Calculated properties

## beta-plutonium sesquioxide, +3.6% uniaxial deformation along [112̄0]
PBEsol+U results
largest local magnetic moment (spin contribution): 5.089 Bohr magnetons
experiment: Pu2O3 (P-3m1): ordered moment 0.6 μB (for Pu, below 19 K, by neutron diffraction, on a polycrystal)

## SnGe₂SiSe₈ in P4̄, +1% equibiaxial strain in (100)
HSE results
calculated band gap: 2.72 eV

## PtAu in R-3m
GGA-PBEsol results
D(E) averaged from about 0.2 eV below to about 0.2 eV above E_F: 0.602 states/eV per atom
average Fermi velocity: 6.408 10⁵ m/s

## Ta5Rh in Cmmm, +1% uniaxial strain along [100]
HSE results
calculated band gap: 0.00 eV

## Cr3MnSe8 in R-3m, -3% biaxial strain in the (0001) plane
HSE results
magnetic moment: 0.85 μB per atom

## CuAs2O4 in P42/mbc, +0.75% biaxial strain in the (110) plane
rev-vdW-DF2 results
magnetic moment: 0.14 μB per atom
experiment: CuAs2O4 (P42/mbc): net moment 0.15 μB/atom (at 1.85 K, by SQUID magnetometry, on randomly oriented crystals)

## RuCo₂Si₄ in R3̄m
DFT-LDA results
cell volume per atom: 12.7 Å³/atom

## AsSb₂S₄ in R3̄m
r2SCAN+rVV10 results
D(E) averaged from about 0.2 eV below to about 0.2 eV above E_F: 0.337 states/eV per atom

## YbScRh2Te2 in P-4m2, -0.5% biaxial strain in the (001) plane
r²SCAN results
energy difference ΔE with respect to the unstrained lattice: 0.689 meV atom⁻¹
half-trace of the in-plane stress tensor (compression negative): -0.948 GPa

## TiCo₃ in I4/mmm
CHGNet 0.3.0 (machine-learned potential) results
bulk elastic modulus: 154 GPa

## Y₈ON in C2, +3% equibiaxial strain in (010)
GGA-PBEsol results
D(E) averaged from about 0.2 eV below to about 0.2 eV above E_F: 1.302 states/eV per atom
energy difference ΔE with respect to the unstrained lattice: 8.573 meV atom⁻¹
half-trace of the in-plane stress tensor (compression negative): 1.566 GPa

## NiPd₃ in Cmmm
GGA-PBEsol results
density: 11.46 g/cm3
average nearest-neighbor distance ⟨d_NN⟩: 2.680 Å
unit cell dimension a: 5.361 Å
b lattice parameter: 7.543 Å
length of lattice vector c: 2.709 Å
mean distance between the nickel site and the 12 closest atoms: 2.685 Å

## chromium disulfide (CrS₂) in R3m
r2SCAN+rVV10 results
cell volume per atom: 16.2 Å³/atom

## Ba₂InGaO₅ in Cm, +1% biaxial strain in (001), no Poisson relaxation
DFT-LDA results
m_e*: 0.30 m_0

## Co2PtPd in P4/mmm, -1% uniaxial strain along [001]
EAM (force field) results
cell volume per atom: 13.0 Å³/atom

## Pb₄GaNbO₈ in Cmmm, at p = 2 GPa
HSE results
calculated minimum direct band gap: 2.681 eV

## Co₈Fe₄AlSi₃ in Pm3̄m, +3% equibiaxial strain in (001)
PET-OMat-S (machine-learned potential) results
energy difference ΔE with respect to the unstrained lattice: 12.81 meV atom⁻¹
half-trace of the in-plane stress tensor (compression negative): 6.526 GPa

## Pd₂In₃ in P3̄m1, +2.4% equibiaxial strain in (0001)
HSE results
D(E) averaged from about 0.2 eV below to about 0.2 eV above E_F: 0.254 states/eV per atom

## In2GaP2As in Cm
HSE results
m_e*: 0.08 m_0

## V₃Re₄Si in Pmmm
PET-OMat-S (machine-learned potential) results
cell volume per atom: 13.8 Å³/atom

## Ca₃In₂Ge₄ in C2/m
HSE results
remark: doubtful: it includes the strain energy of another functional's geometry
E_form: -0.42 eV/atom

## UCo₆Ge₆ in P6/mmm, +2.4% uniaxial deformation along [112̄0]
GGA-PBEsol results
remark: doubtful
D(E) averaged from about 0.4 eV below to about 0.4 eV above E_F: 1.019 states/eV per atom
largest local magnetic moment (spin contribution): 1.559 Bohr magnetons
energy difference ΔE with respect to the unstrained lattice: 5.736 meV atom⁻¹

## Hf₂PdAs₄ in P4̄m2
sX-LDA results
calculated band gap: 0.00 eV

## Cd₃SeTe₂ in C2/c
MACE-MPA-0 (machine-learned potential) results
cell volume per atom: 27.8 Å³/atom

## Cu3Au-type Pt₃Sn, +1% uniaxial deformation along [111]
AM05 results
cell volume per atom: 16.0 Å³/atom
experiment: unstrained Pt3Sn (Pm-3m): volume 16.00 Å³/atom (diffraction)

## Nb₂MoNi in P4/mmm
DFT-LDA results
cell volume per atom: 15.0 Å³/atom

## Ba2Sr2Se3Te in Pmmm, -1% biaxial strain in the (001) plane
r²SCAN results
hole effective mass (harmonic mean over directions): 0.467 m_0
energy difference ΔE with respect to the unstrained lattice: 1.836 meV atom⁻¹
half-trace of the in-plane stress tensor (compression negative): -0.792 GPa

## BaAg₂Sn₃ in P6/mmm
r2SCAN+SOC results
cell volume per atom: 27.0 Å³/atom

## Sr₂MgAg₄Ga₃ in P4̄m2
PET-OMAD-S (machine-learned potential) results
cell volume per atom: 21.7 Å³/atom

## CoPt4 in I4/mmm, +1.6% biaxial strain in the (001) plane
DFT-LDA results
remark: doubtful
energy difference ΔE with respect to the unstrained lattice: 7.504 meV atom⁻¹

## Hf₂Fe₂Zn in Immm
LAK results
remark: doubtful: it includes the strain energy of another functional's geometry
E_form: 0.24 eV/atom

## L12 TiPd₃, +2.4% biaxial strain in (111), no Poisson relaxation
MEAM (force field) results
remark: without LO-TO splitting
highest phonon wavenumber at q = 0 (without LO–TO splitting): 245 cm⁻¹